VSnSe4, two-dimensional (2D) nanosheet / PBEsol (remark: doubtful) / spin polarisation in the vicinity of the Fermi level: 50.59 % / maximum atom-resolved spin moment: 0.840 μ_B
Cs2YAgF6 (Fm-3m, No. 225) / PBE / electron effective mass m*: 0.56 mₑ
In4PAsSb2 (P3m1, No. 156) / PBE (remark: without LO-TO splitting) / ω_max(Γ): 286 cm⁻¹
PbSiC2 (P3m1, No. 156) / PBE (remark: doubtful: it includes the strain energy of another functional's geometry) / enthalpy of formation: 0.85 eV per atom
spinel Sn3N4 (Fd-3m, No. 227) / LAK / atomic volume: 13.4 Å³ per atom
seifertite (SiO2) / PBE / enthalpy of formation: -2.56 eV per atom [lab value: SiO2 (α): formation enthalpy -910.7 kJ/mol, or -3.146 eV/atom (single crystal, 298.15 K, calorimetry)]
L12 Pd3Sn (Pm-3m, No. 221) / SevenNet-l3i5 (machine-learned potential) / atomic volume: 16.6 Å³ per atom [lab value: volume 15.61 Å³/atom (diffraction)]
Pb2SnTiO6 (Amm2, No. 38) / PET-OMAD-S (machine-learned potential) / atomic volume: 13.1 Å³ per atom